First-principles data

CaRuO3 in Pnma, (100) surface, 5.5 Å film
functional: r2SCAN
work function φ: 4.69 eV

WMoGeSi3 in Amm2, (010) surface, 9.2 Å film
functional: r2SCAN
work function φ: 4.26 eV

CoNi2Si6 in I4/mmm, (100) surface, 5.7 Å film
functional: PBEsol
work function φ: 4.90 eV

CoFe intermetallic in No. 187, (11-20) facet, 4.8 Å thick
functional: PBEsol
work function φ: 4.19 eV

La2Ni2In intermetallic in No. 127, (100) facet, 15.0 Å thick
functional: r2SCAN
work function φ: 2.54 eV

Sr2N in R-3m, (11-20) surface, 3.8 Å film
functional: LDA
remark: doubtful
work function φ: 2.03 eV

InSn intermetallic in No. 12, (010) facet, 6.8 Å thick
functional: PBE
work function φ: 3.95 eV

fcc aluminium(001) slab, 4.0 Å thick
functional: r2SCAN
remark: doubtful: the result may have an error that comes from the set-up or the analysis
work function φ: 4.37 eV
measured: work function 4.41 eV (fcc, (001) face)

C40 moly disilicide(0001) slab, 8.8 Å thick
functional: PBEsol
work function φ: 4.27 eV
measured: MoSi2 (I4/mmm): work function 4.73 eV

molybdenum (Mo), (001) surface slab, film thickness ~11 Å
functional: PBEsol
work function φ: 4.02 eV

CoCu2 in I4/mmm, (001) surface, 22.0 Å film
functional: PBEsol
work function φ: 4.75 eV

GeBiSbSe4, neutral antisite Se on the Sb sublattice (Se_Sb) in a sheet, 28-atom host supercell
functional: vdW-DF2
remark: doubtful
work function φ: 5.56 eV

TaMo in Cmmm, (100) surface, 11.2 Å film
functional: r2SCAN
work function φ: 3.87 eV

B20 nickel monosilicide(001) slab in No. 198, 4.5 Å thick
functional: PBEsol
work function φ: 4.76 eV
measured: NiSi (Pnma): work function 4.84 eV (approximate value)

B2AsSb(11-20) slab in No. 156, 5.3 Å thick
functional: PBEsol+D3(BJ)
work function φ: 5.28 eV

vanadium(IV) sulfide (VS2), neutral antisite S on the vanadium sublattice (S_V) in a sheet, 36-atom host supercell
functional: PBE
work function φ: 5.42 eV

tungsten(IV) telluride (WTe2) in No. 31, two-dimensional structure, number of layers: 2
functional: LDA
work function φ: 4.64 eV
measured: WTe2 (Pmn21): work function 4.9 eV ((001) face, laser ARPES)

tetragonal lanthanum carbide(001) slab, 9.8 Å thick
functional: r2SCAN
work function φ: 3.91 eV

TaAl in R-3m, (11-20) surface, 7.3 Å film
functional: PBE
work function φ: 3.72 eV

Mn3Ge in Pm-3m, (111) surface, 8.3 Å film
functional: PBEsol
work function φ: 4.68 eV

TaSn2S3Se3, two-dimensional structure
functional: PBE
remark: doubtful
work function φ: 5.43 eV

MnP-type zirconium monotelluride(001) slab, 3.5 Å thick
functional: PBEsol
work function φ: 4.11 eV

marcasite iron ditelluride(010) slab, 9.2 Å thick
functional: PBEsol
remark: doubtful
work function φ: 4.76 eV

CdI2-type cobalt(IV) oxide, two-dimensional structure, number of layers: 2
functional: PBE+D3(BJ)
work function φ: 7.65 eV